We ran GGA-PBEsol on Ta2ZnC (space group No. 194) and found that its net magnetic moment μ is 0.00 μB/atom.
We ran r2SCANh on LiNb(BO3)2 (space group No. 148) and found that its average volume per atom is 9.8 Å³ per atom.
We ran r2SCAN, without spin-orbit coupling, over all directions on GeSi2O6 (space group P212121) and found that its conduction-band effective mass is 0.64 m0.
We ran r²SCAN on Pb2Bi (space group No. 164) and found that its average volume per atom is 31.3 Å³ per atom.
We ran HSE on tungsten trioxide (space group No. 176) and found that its average volume per atom is 15.6 Å³ per atom. In experiments on WO3 (P21/c), the volume is 13.24 Å³/atom (diffraction).
When the (100) surface of MoTc2Si (space group No. 123) is calculated with GGA-PBEsol, the surface formation energy is 2.53 J/m^2.
When Hf4Pd5Sn4 (space group No. 215) is calculated with r²SCAN, the average volume per atom is 20.1 Å³ per atom.
We ran r2SCAN+rVV10 on Hg2CdSe2S (space group No. 36) and found that its ρ is 7.05 g/cm3, its energy above the lowest-energy combination of other phases is 39 meV/atom and its E_coh is 2.27 eV per atom.
We ran r2SCAN+rVV10 on TlSmW2O8 (space group No. 15) and found that its G is 50 GPa and its Young's modulus of elasticity is 130 GPa.
When CaCo2O4 (space group No. 10) is calculated with r²SCAN, the G is 96 GPa and the Young's modulus of elasticity is 242 GPa.
We ran r²SCAN on the (211) surface of Rh4ZnAl3 (space group No. 229) and found that its workfunction is 4.53 eV.
When SnBi3Sb6 (space group No. 160) (start: r²SCAN) is calculated with G0W0 from r2SCAN, the excited-electron lifetime at 2 eV from one-shot GW is 18.0 fs, the electron inelastic mean free path λ at 2 eV in the G0W0 approximation is 15.3 nm, the G0W0 quasiparticle lifetime of holes 2 eV below the Fermi level is 9.1 fs, the G0W0 hole inelastic mean free path at 2 eV is 6.6 nm and the electron inelastic mean free path λ at 5 eV in the G0W0 approximation is 1.8 nm.
We ran r2SCAN+rVV10 on the (001) surface of Sr14Ge11N6 (space group No. 59) (same facet, different termination) and found that its surface formation energy is 0.80 J/m^2.
We ran r2SCAN+rVV10 on phosphorus trifluoride (space group No. 7) (ISPIN = 1) and found that its ρ is 2.25 g/cm3 and its E_coh is 4.04 eV per atom.
When ZnSnN2 (space group P-4m2) (temperature: 300, grain: 20) is calculated with Boltzmann equation in r2SCAN, the r2SCAN BTE lattice thermal conductivity at 300 K, averaged over x, y and z is 61.08 W/m-K, the r2SCAN BTE phonon thermal conductivity κph in the direction of poorest heat conduction at 300 K is 51.31 W/m-K, the max/min LTC anisotropy at 300 K (DFT-r2SCAN + BTE) is 1.29, the average phonon linewidth-to-frequency ratio at 300 K from the Boltzmann transport equation with r2SCAN is 0.40 %, the proportion of κL due to wave-like phonon tunnelling at 300 K (Boltzmann equation, r2SCAN) is 0.00 % and the average lattice thermal conductivity at 300 K for a grain size of 20 nm (r2SCAN) is 10.9 W/m-K.
We ran HSE06+D3 on Ba3MgCd5As6 (space group No. 62) and found that its computed minimum vertical gap between the valence and conduction bands is 1.20 eV, its computed band gap including spin-orbit coupling is 1.11 eV, its ρ is 6.26 g/cm3 and its energy above the lowest-energy combination of other phases is 37 meV/atom.